BeZrN2 in P3m1 by r²SCAN -> atomic volume 10.6 Å3/atom
BiAsTe2S in R3m by rev-vdW-DF2 -> atomic volume 28.6 Å3/atom
SrNi2P2 in I4/mmm by r²SCAN -> atomic volume 16.8 Å3/atom
SrNd2B15H2 in I4/mmm by r²SCAN -> atomic volume 10.1 Å3/atom
Mg2Hf3N4 in R-3m by r²SCAN -> atomic volume 12.6 Å3/atom
Cd4Se3S in I-42m by r²SCAN -> atomic volume 27.9 Å3/atom
Ba2BiHfO6 in Fm-3m by r²SCAN -> atomic volume 15.7 Å3/atom
ScGaAs2 in Cmc2_1 by r²SCAN -> atomic volume 22.0 Å3/atom
Cu3GeTaNb2O11 in C2/c by r²SCAN -> atomic volume 11.2 Å3/atom
tantalum diboride in R-3m by GGA-PBEsol -> atomic volume 9.2 Å3/atom [expt.: TaB2 (P6/mmm): volume = 8.93 Å³/atom (diffraction)]
LaAuSc2Te6 in Cmc2_1 by r²SCAN -> atomic volume 34.5 Å3/atom
RhH3 in R-3c by r²SCAN -> atomic volume 6.8 Å3/atom
LiSmBi2 in P4/nmm by r²SCAN -> atomic volume 27.1 Å3/atom
Sc2HfSe4 in Cmmm by r²SCAN -> atomic volume 22.5 Å3/atom
Tl2Hg3S4 in P-43m by r²SCAN -> atomic volume 29.6 Å3/atom [expt.: Tl2Hg3S4 (C2/c): volume = 25.07 Å³/atom (293 K, diffraction)]
Zr3MnFe8 in R3m by r²SCAN -> atomic volume 14.3 Å3/atom
NbVO5 in Cm by r2SCAN+rVV10 -> atomic volume 13.0 Å3/atom
orthorhombic palladium diselenide in Pbca by r2SCAN+rVV10 -> atomic volume 21.9 Å3/atom [expt.: volume = 21.20 Å³/atom (diffraction)]
La3MnO7 in Cmcm by r²SCAN -> atomic volume 13.9 Å3/atom
BaPb14Ti16SnO48 in Pmm2 by r²SCAN -> atomic volume 13.3 Å3/atom
RaHg in Cmcm by r²SCAN -> atomic volume 41.3 Å3/atom
AlTe in P-3m1 by r2SCAN+rVV10 -> atomic volume 31.5 Å3/atom
TiVB4 in P6/mmm by r²SCAN -> atomic volume 8.1 Å3/atom
Cu26OTe20 in Pm by r²SCAN -> atomic volume 20.7 Å3/atom
KBa2VMo2O9 in P-3m1 by SCAN -> atomic volume 12.6 Å3/atom
PbMo4Re2Se2S6 in P-1 by r²SCAN -> atomic volume 19.7 Å3/atom
Zn2BeO3 in Imm2 by r²SCAN -> atomic volume 9.9 Å3/atom
Lu4Cu3ZnSn4 in P3m1 by r²SCAN -> atomic volume 20.6 Å3/atom
Cd2TeI2 in R-3m by r2SCAN+D4 -> atomic volume 33.0 Å3/atom
Mg3VS4 in P6_3/mmc by r2SCAN+rVV10 -> atomic volume 17.0 Å3/atom
Be2TiO4 in Cmmm by r²SCAN -> atomic volume 8.3 Å3/atom
Sr2Bi2ZnTi3O12 in Cm by r²SCAN -> atomic volume 13.4 Å3/atom